DFT results

1. LiAgB2 [P-6m2], at 6 GPa: DFT-PBE a 4.037 Å, unit-cell edge length c 3.127 Å, ρ 5.133 g cm⁻³, average nearest-neighbor distance ⟨d<sub>NN</sub>⟩ 1.947 Å, mean Ag-site bond distance (CN = 3) 2.331 Å
2. CoPt<sub>3</sub>Ni<sub>4</sub>Si<sub>8</sub> (cobalt platinum nickel silicide) [Cm], uniaxial [001] strain of -1%: DFT-PBEsol a 10.53 Å, cell length b 6.868 Å, unit-cell edge length c 5.706 Å, ρ 8.885 g cm⁻³, average nearest-neighbor distance ⟨d<sub>NN</sub>⟩ 2.299 Å, minimum first-shell distance around Pt 2.401 Å
3. BNO<sub>4</sub> [P2<sub>1</sub>], at p = 15 GPa: DFT-PBEsol a 3.796 Å, cell length b 6.710 Å, unit-cell edge length c 4.042 Å, ρ 3.261 g cm⁻³, average nearest-neighbor distance ⟨d<sub>NN</sub>⟩ 1.368 Å, mean N-site bond distance (CN = 4) 1.358 Å
4. CoAl [Pmm2], -2.25% uniaxial strain along [001]: DFT-PBE a 3.197 Å, cell length b 3.961 Å, unit-cell edge length c 7.728 Å, ρ 5.831 g cm⁻³, average nearest-neighbor distance ⟨d<sub>NN</sub>⟩ 2.438 Å, minimum first-shell distance around Al 2.391 Å [measured: unstrained CoAl (B2, Pm-3m): density 6.14 g/cm³ (from lattice parameters)]
5. ZrVN<sub>2</sub> (zirconium vanadium nitride) [R-3m], at p = 2 GPa: DFT-r2SCAN a 3.113 Å, unit-cell edge length c 14.73 Å, ρ 6.859 g cm⁻³, average nearest-neighbor distance ⟨d<sub>NN</sub>⟩ 2.153 Å, minimum first-shell distance around V 2.130 Å, distance from V to its farthest first-shell neighbor 2.130 Å
6. Cs<sub>2</sub>NiO<sub>2</sub> (cesium nickel oxide) [I4/mmm]: DFT-PBEsol a 4.353 Å, unit-cell edge length c 13.39 Å, ρ 4.665 g cm⁻³, average nearest-neighbor distance ⟨d<sub>NN</sub>⟩ 2.219 Å [measured: a = 4.407, c = 13.561 Å (298 K, powder X-ray diffraction)]
7. HgBi<sub>2</sub>TiO<sub>6</sub> (mercury bismuth titanium oxide) [P4mm]: PBE+D3(BJ) a 5.343 Å, unit-cell edge length c 5.347 Å, ρ 8.294 g cm⁻³, average nearest-neighbor distance ⟨d<sub>NN</sub>⟩ 2.006 Å, minimum first-shell distance around O 1.773 Å, distance from O to its farthest first-shell neighbor 2.062 Å
8. TiPtS2Se2 [P-3m1], +1% biaxial strain in the (0001) plane: rev-vdW-DF2 a 3.620 Å, unit-cell edge length c 10.84 Å, ρ 6.277 g cm⁻³, average nearest-neighbor distance ⟨d<sub>NN</sub>⟩ 2.493 Å, minimum first-shell distance around S 2.480 Å, distance from S to its farthest first-shell neighbor 2.480 Å
9. Hf2ZrNbN4 [P2/m], +1.2% biaxial strain in the (001) plane: DFT-PBE a 5.596 Å, cell length b 3.230 Å, unit-cell edge length c 5.520 Å, ρ 10.56 g cm⁻³, average nearest-neighbor distance ⟨d<sub>NN</sub>⟩ 2.255 Å, minimum first-shell distance around Hf 2.237 Å
10. AlB<sub>5</sub>N<sub>5</sub>P [Cm]: PBE+D3(BJ) a 13.16 Å, cell length b 2.511 Å, unit-cell edge length c 10.71 Å, ρ 2.115 g cm⁻³, average nearest-neighbor distance ⟨d<sub>NN</sub>⟩ 1.522 Å, lattice angle β of the conventional cell 126.1 °
11. Ti-Co-Cu compound TiCoCu<sub>2</sub> [P4mm], at p = 6 GPa: DFT-PBEsol a 3.005 Å, unit-cell edge length c 5.193 Å, ρ 8.280 g cm⁻³, average nearest-neighbor distance ⟨d<sub>NN</sub>⟩ 2.426 Å, minimum first-shell distance around Cu 2.428 Å, distance from Cu to its farthest first-shell neighbor 3.005 Å
12. CaCrF<sub>4</sub> (calcium chromium fluoride) [I4/mcm], ferromagnetic order: DFT-PBEsol a 5.418 Å, unit-cell edge length c 10.50 Å, ρ 3.623 g cm⁻³, average nearest-neighbor distance ⟨d<sub>NN</sub>⟩ 2.020 Å [measured: CaCrF4 (KBrF4 type, I4/mcm): a = 5.45, c = 10.62 Å]
13. In<sub>4</sub>Te<sub>2</sub>SeS [Fmm2], at p = 1 GPa: DFT-PBEsol a 6.918 Å, cell length b 11.22 Å, unit-cell edge length c 11.11 Å, ρ 6.358 g cm⁻³, average nearest-neighbor distance ⟨d<sub>NN</sub>⟩ 2.807 Å, minimum first-shell distance around In 2.505 Å
14. cubic SrHfO<sub>3</sub>: DFT-PBEsol a 4.093 Å, ρ 7.607 g cm⁻³, average nearest-neighbor distance ⟨d<sub>NN</sub>⟩ 2.216 Å [measured: a = 4.08 Å (E2_1 (perovskite type)); SrHfO3 (orthorhombic perovskite, Pnma): density 7.6 g/cm³]
15. InAlPAs [Pmm2], (001)-plane biaxial strain: +0.75%: DFT-PBEsol a 4.098 Å, cell length b 4.125 Å, unit-cell edge length c 5.722 Å, ρ 4.252 g cm⁻³, average nearest-neighbor distance ⟨d<sub>NN</sub>⟩ 2.457 Å, minimum first-shell distance around As 2.466 Å
16. BaSrZr2O6 [Amm2]: DFT (LDA) a 8.254 Å, cell length b 5.840 Å, unit-cell edge length c 5.860 Å, ρ 5.919 g cm⁻³, average nearest-neighbor distance ⟨d<sub>NN</sub>⟩ 2.191 Å
17. Cs<sub>2</sub>PdF<sub>6</sub> (cesium palladium fluoride) [Fm-3m], uniaxial [111] strain of +2%: DFT-r2SCAN a 9.009 Å, ρ 4.418 g cm⁻³, average nearest-neighbor distance ⟨d<sub>NN</sub>⟩ 2.203 Å, minimum first-shell distance around Pd 1.925 Å, distance from Pd to its farthest first-shell neighbor 1.925 Å, mean lateral strain ε<sub>lat</sub> -0.592 % [measured: unstrained Cs2PdF6 (cubic, Fm-3m): a = 9.01 Å]
18. anatase HfO<sub>2</sub> [I4<sub>1</sub>/amd]: DFT-PBEsol (remark: doubtful) a 3.967 Å
19. ZnPbBi2 [P4/mmm]: DFT-PBEsol a 3.898 Å, unit-cell edge length c 7.047 Å, ρ 10.71 g cm⁻³, average nearest-neighbor distance ⟨d<sub>NN</sub>⟩ 3.195 Å
20. HfTaNb<sub>2</sub>Si<sub>4</sub> (hafnium tantalum niobium silicide) [Pmmm], at p = 10 GPa: DFT-PBE a 3.572 Å, cell length b 4.578 Å, unit-cell edge length c 7.508 Å, ρ 8.895 g cm⁻³, average nearest-neighbor distance ⟨d<sub>NN</sub>⟩ 2.582 Å, minimum first-shell distance around Si 2.567 Å
21. Cs<sub>2</sub>FeGaS<sub>4</sub> (cesium iron gallium sulfide) [C2], (001)-plane biaxial strain: -1.5%: DFT (LDA) a 7.077 Å, cell length b 11.57 Å, unit-cell edge length c 5.648 Å, ρ 4.039 g cm⁻³, average nearest-neighbor distance ⟨d<sub>NN</sub>⟩ 2.539 Å, minimum first-shell distance around S 2.229 Å
22. Sn3Si3N8 [Pm], +2.4% biaxial strain in the (010) plane: DFT-r2SCAN a 8.398 Å, cell length b 3.113 Å, unit-cell edge length c 8.417 Å, ρ 4.762 g cm⁻³, average nearest-neighbor distance ⟨d<sub>NN</sub>⟩ 1.831 Å, minimum first-shell distance around N 1.733 Å
23. Pb<sub>5</sub>SSe<sub>4</sub> [I4/mmm]: DFT-PBEsol a 4.290 Å, unit-cell edge length c 30.31 Å, ρ 8.239 g cm⁻³, average nearest-neighbor distance ⟨d<sub>NN</sub>⟩ 3.006 Å, minimum first-shell distance around Pb 2.956 Å, distance from Pb to its farthest first-shell neighbor 3.079 Å
24. Ga<sub>3</sub>P<sub>2</sub>N [Cmc2<sub>1</sub>]: DFT-PBEsol a 10.86 Å, cell length b 6.234 Å, unit-cell edge length c 5.905 Å, ρ 4.737 g cm⁻³, average nearest-neighbor distance ⟨d<sub>NN</sub>⟩ 2.095 Å, minimum first-shell distance around Ga 1.966 Å